Calculated properties

1. Co4Si3Ge5 in P-43m: r²SCAN volume 14 Å³/atom
2. CaSc2O4 in Fd-3m: SevenNet-l3i5+D3(BJ) (machine-learned potential) volume 13 Å³/atom [experimental value: CaSc2O4 (Pnma): volume = 12.20 Å³/atom (diffraction)]
3. Sr3CaRu4P4 in I4mm: PBEsol volume 23 Å³/atom
4. In5Al3Sb8 in Cm: r²SCAN volume 33 Å³/atom